DFT results

Formula, Symmetry, Case, Functional, Remark, Result, measured
alabandite (MnS), -, "(001) surface, 10.2 Å thick", GGA-PBE, not the ground state, average nearest-neighbor distance 2.531 Å; z_max − z_min of the slab's atomic positions 8.002 Å; closest atom–atom distance 2.503 Å, -
cubic Ag₂O, Pn3̄m, -, GGA-PBEsol, -, formation energy -0.04 eV atom⁻¹, "formation enthalpy -31 kJ/mol (298 K, Kubaschewski thermochemical tables)"
CGeSi₆, R3, -, LDA (VWN), -, density of states within about 0.4 eV of the Fermi energy 0.140 states/eV per atom, -
AgMo, P2₁/m, "(010) surface, 8.2 Å thick", GGA-PBEsol, -, average nearest-neighbor distance 2.505 Å; z_max − z_min of the slab's atomic positions 6.389 Å; closest atom–atom distance 2.315 Å, -